1. BaHg in Pm-3m, +1% equibiaxial strain in (001): PBE crystal density 7.413 g/cm³, mean distance to the closest neighbouring atom 3.664 angstrom, minimum first-shell distance around Hg 3.664 angstrom, distance from mercury to the furthest atom in its first coordination sphere 3.664 angstrom, strain component in the direction normal to (001) -0.641 %
2. In3AlSb2As2 in C2: PBEsol0 calculated lowest direct bandgap 1.144 eV
3. Ga5BAs6 in P3m1: GFN1-xTB (tight binding) second-order elastic constant C44 28.15 GPa, ν_VRH 0.309, empirically predicted hardness H_V 4.333 GPa, longitudinal sound velocity v_l (polycrystalline) 4.532 km s⁻¹, S-wave velocity of the polycrystalline material 2.383 km s⁻¹, elastic-constant Debye temperature T_D 282.5 K
4. Sn3S2Se4 in C2/m, +1.5% biaxial strain in the (100) plane: PBE+D3(BJ) calculated energy gap 0.5 eV
5. Pd4GeSi3 in Pm: r2SCAN calculated energy gap 0.0 eV
6. MgV2O6 in C2/m: LDA electron effective mass m* 2.60 m_e
7. BaPbZr2O6 in Amm2: SevenNet-0 (machine-learned potential) (remark: without LO-TO splitting) highest optical phonon frequency at Γ 691 1/cm
8. CoPd3Ni2 in Amm2: PBEsol electronic density of states near the Fermi level (within about 0.2 eV) 1.482 states/eV per atom, near-E_F spin polarization -78.37 %, largest atomic spin magnetic moment 1.993 μB
9. SrC2N2Te2 in C2/c: r2SCAN (remark: doubtful) hole effective mass m_h* harmonically averaged over directions 1.288 m_e
10. TaSiC2 in P6_3mc: SevenNet-0 (machine-learned potential) (remark: doubtful: it relaxed to a cell whose proportions differ from the given one's by over 8%) isotropic shear modulus μ (Hill approximation) 62.42 GPa, E_Hill 168.5 GPa, second-order elastic constant C11 284.8 GPa, second-order elastic constant C12 136.4 GPa, second-order elastic constant C13 159.4 GPa, second-order elastic constant C33 213.4 GPa
11. VNi3N in Pm-3m: PBEsol electronic density of states near the Fermi level (within about 0.2 eV) 1.145 states/eV per atom, near-E_F spin polarization 21.52 %, largest atomic spin magnetic moment 1.897 μB
12. CdZnS2 in P3m1: PET-OMAD-S (machine-learned potential) isotropic shear modulus μ (Hill approximation) 23.88 GPa, E_Hill 63.95 GPa, second-order elastic constant C11 95.50 GPa, second-order elastic constant C12 50.55 GPa, second-order elastic constant C13 45.61 GPa, second-order elastic constant C33 123.3 GPa
13. HfZrN2 in C2/m: PBE formation energy from the elements -1.8 eV/atom
14. CuCdO2 in P3m1: rSCAN electronic density of states near the Fermi level (within about 0.2 eV) 0.732 states/eV per atom, mean Fermi velocity ⟨v_F⟩ 1.961 10⁵ m/s
15. Sc2InN3 in P-3m1: GW (G₀W₀@PBE) calculated energy gap 2.0 eV
16. WVN2 in Pmm2: PET-OMAD-S (machine-learned potential) V/N 9 A^3/atom
17. GeSi2O6 in C2: r2SCAN (remark: doubtful) hole effective mass m_h* harmonically averaged over directions 3.272 m_e
18. TaNbSe5 in Pm: PET-OMAD-S (machine-learned potential) V/N 30 A^3/atom
19. Sn3SSe5 in P3m1, -2% equibiaxial strain in (0001): HSE06@PBE calculated energy gap 1.0 eV [lab value: unstrained Sn3SSe5 (alloy, P-3m1): optical gap 1.41 eV (300 K, piezoreflectance)]
20. Sr3Si2P4 in C2/c: r2SCAN avg. 1NN shell distance (P site) 2.277 angstrom
21. MgCd2HgSe4 in Cm: LDA calculated energy gap 0.4 eV
22. Se2MoO9 in Cmmm, at 9 GPa: PBE electronic density of states near the Fermi level (within about 0.4 eV) 0.207 states/eV per atom
23. NbP in I4_1md, (100)-plane biaxial strain: +1.5%, cell clamped out of plane: PBEsol lowest Γ-point phonon frequency excluding acoustic modes (imaginary reported as negative) 177.2 1/cm
24. Hg2Be2S3Se in P3m1: SevenNet-l3i5 (machine-learned potential) lowest Γ-point phonon frequency excluding acoustic modes (imaginary reported as negative) 23.15 1/cm